DFT results

PtAs2 [Pa-3], (100) facet
functional: r2SCAN meta-GGA
surface energy per unit area: 1.23 J m-2

PbTi2O6 [C2/m]
functional: r²SCAN+rVV10
volumetric mass density: 6.16 g/cm3
energy relative to competing phases: 20 meV/atom
E_coh per atom: 5.91 eV per atom

CdAsP [Pna2_1]
functional: r²SCAN+rVV10
net spin moment: 0.00 μB per atom

Sr3AlSb3 [Cmce], (001) facet
functional: the study of adsorption in HSE06 (starting from r²SCAN+rVV10's structures)
DFT-HSE06 adsorption energy of atomic hydrogen: 1.08 eV

InAsO3 [Pnma]
functional: DD-RSH-CAM with spin-orbit coupling
theoretical difference between the lowest direct and fundamental band gaps (E_dir − Eg) in DD-RSH-CAM: 0.17 eV

Ca2GeO4 [Fd-3m], (100) surface, atoms: as cut
functional: r²SCAN+rVV10
semilocal ionization energy: 6.02 eV
χ (semilocal DFT): 3.07 eV

AgZn2InTe4 [I-42m]
functional: DD-r²SCANH with spin-orbit coupling
theoretical band gap: 1.37 eV

KMgBi [P4/nmm]
functional: HSE06 hybrid DFT
theoretical min. direct gap: 1.05 eV
lab value: band gap = 0.02 eV (single crystal, 5.2 K, scanning tunnelling spectroscopy)

Pt2Ge3 [Pnma]
functional: r2SCAN meta-GGA
modulus of rigidity (G): 64 GPa
modulus of elasticity: 165 GPa

Fe3Pt4Ga [P4/mmm], (112) facet
functional: r2SCAN meta-GGA
surface energy per unit area: 1.61 J m-2

CsCu3S2 [P-3m1]
functional: r2SCAN meta-GGA
E_f: -0.62 eV per atom

Ca3AlN3 [P21/c], (100) surface
functional: r²SCAN+rVV10
surface energy per unit area: 1.18 J m-2

Zr2Nb2C3 [C2/m], (001) facet
functional: r2SCAN meta-GGA
remark: on (001), with the saddle 0.87 eV below the gas
ΔE‡_diss from H2O(g) (r²SCAN): 0.00 eV

La3AsO6 [Cmc2_1]
functional: r2SCAN meta-GGA
flatness of the equilibrium crystal shape: 1.03

tau-Zr(HPO4)2
functional: HSE06 hybrid DFT
theoretical min. direct gap: 6.44 eV

Co2GaGe2 [P-3m1], (01-11) surface, no spin
functional: r2SCAN meta-GGA
vacuum work function: 4.62 eV

Nb3Co2Si [Fd-3m], (110) facet
functional: BEEF-vdW, on RPBE's structures
H adsorption energy (BEEF-vdW): -0.74 eV

Hf3SiO8 [P-43m]
functional: r²SCAN+rVV10
crystal elongation from the Wulff construction: 1
flatness of the equilibrium crystal shape: 1
percentage of total facet area from the dominant form in the equilibrium morphology: 47 %
average surface energy γ_avg of the Wulff particle: 1.83 J m-2
energy of formation of a 5 nm nanocrystal: -3.480 eV per atom
sphericity of the Wulff shape: 0.96

Be35PdSe36 [Cm]
functional: r2SCAN meta-GGA
net spin moment: 0.00 μB per atom

MgZr2Ag [P4mm]
functional: r2SCAN meta-GGA
E_f: -0.10 eV per atom

LaIrO4 [P21/c]
functional: r2SCAN meta-GGA
volumetric mass density: 7.57 g/cm3
energy relative to competing phases: 87 meV/atom
E_coh per atom: 5.74 eV per atom

MgV2O6 [P-1]
functional: r2SCAN meta-GGA
average volume per atom: 11.2 Å^3/atom
lab value: MgV2O6 (C2/m): volume = 11.28 Å³/atom (diffraction)

Mg6AgGa3 [P21/m], (010) surface
functional: r2SCAN meta-GGA
remark: on (010), nearest to Ga and Mg
ΔE‡_diss from H2(g) (r²SCAN): 0.766 eV
ETS(H2 dissociation, r²SCAN): 0.77 eV

α-NaVO3, (010) facet
functional: r2SCAN meta-GGA
surface energy per unit area: 0.40 J m-2